First-principles data

## Sn4TiS4Se6 (space group P3m1)
SCAN results
computed lowest direct bandgap: 0.603 eV

## ordered Zn₀.₂Hg₀.₈Se (space group I4̄, No. 82)
r2SCAN results
volume: 28.0 Å^3/atom

## ordered In₀.₅Al₀.₅N (space group Pmn2₁, No. 31)
r2SCAN results
maximum distance from N to its first-shell neighbors: 2.176 angstrom

## GaAl₂BAs₄ (space group P3m1, No. 156)
GFN1-xTB (tight binding) results
bulk modulus B0: 79 GPa

## TiTa₃Si₂ (space group Fmm2, No. 42), +1% biaxial strain parallel to (001)
PBEsol results
density of states within about 0.2 eV of the Fermi energy: 0.617 states/eV per atom
strain-induced change in total energy: 4.015 meV/atom
mean biaxial stress (tension positive): 3.990 GPa

## iron diantimonide (space group I4/mcm, No. 140)
PBEsol+SOC results
net magnetic moment μ: 0.77 μB/atom

## TaW₂MoAs₄ (space group Amm2, No. 38)
r2SCAN+SOC results
heat of formation: -0.16 eV atom⁻¹

## In₃NPAs (space group P3m1, No. 156)
PBEsol results
computed band gap: 0.00 eV

## Ba₄N₂HI (space group R3̄m, No. 166), under uniaxial strain of +2.25% in the [0001] direction, other dimensions fixed
r2SCAN results
low-frequency dielectric constant: 60.7

## YSc₃GaN₅ (space group R3m, No. 160)
PBEsol results
computed lowest direct bandgap: 1.177 eV

## titanium trisulphide (space group Cmcm, No. 63)
GFN1-xTB (tight binding) results
remark: doubtful: it relaxed to a cell whose proportions differ from the given one's by over 8%
computed band gap: 0.52 eV
lab value: TiS3 (P21/m): band gap 1.0 eV

## CSi3 (space group Pmmn)
LDA results
heat of formation: 0.16 eV atom⁻¹

## Ga5P2As3 (space group Cm), at 6 GPa
HSE06 results
volume: 20.5 Å^3/atom

## BaSr₂In₄O₉ (space group R32, No. 155)
PBEsol results
shear modulus (VRH average): 39.96 GPa
Young's modulus E in the Hill approximation: 108.1 GPa
C11: 200.8 GPa
C12: 98.17 GPa
C13: 66.66 GPa
C33: 234.1 GPa

## WOBr3 (space group C2/m), +1% uniaxial strain along [100]
r2SCAN+rVV10 results
maximum distance from Br to its first-shell neighbors: 2.641 angstrom

## In5AlSb6 (space group P-4m2)
LDA results
heat of formation: -0.12 eV atom⁻¹

## CaMgTl₂Br₆ (space group R3̄, No. 148)
N12 results
harmonic mean of the directional hole effective masses: 3.710 m0

## Mn2Fe2HfZrSi4 (space group C222), +3.6% shear strain between [010] and [001]
PBEsol results
lowest q = 0 optical phonon frequency ν_opt (minus sign if imaginary): 99.36 cm^-1

## Mo₂SiP (space group P4mm, No. 99)
r2SCAN results
resistivity–mean free path product in the basal plane: 12.83 10⁻¹⁶ Ω m²
c-axis resistivity–mean free path product: 13.84 10⁻¹⁶ Ω m²

## silver gallium diselenide (space group P3m1, No. 156)
HSE06 results
computed band gap: 0.80 eV
lab value: AgGaSe2 (chalcopyrite, I-42d): band gap 1.8 eV (298 K)

## bismuth oxyselenide (space group I4/mmm, No. 139), at p = 2.5 GPa
PBEsol results
cell parameter a: 3.847 angstrom
c: 11.99 angstrom
calculated density: 9.900 g/cm³
average distance from each atom to its closest neighbor: 2.487 angstrom
shortest bond length from O to its first coordination sphere: 2.303 angstrom
maximum distance from O to its first-shell neighbors: 2.303 angstrom
lab value: Bi2O2Se (tetragonal layered, I4/mmm) at ambient pressure: a = 3.88, c = 12.16 Å

## Sr2CdO3 (space group Immm)
HSE06 results
computed band gap: 3.22 eV

## LaNiSb (space group F4̄3m, No. 216)
HSE06 results
computed band gap: 0.74 eV

## W4MoAl (space group P4/mmm)
r2SCAN results
c-axis resistivity–mean free path product: 7.213 10⁻¹⁶ Ω m²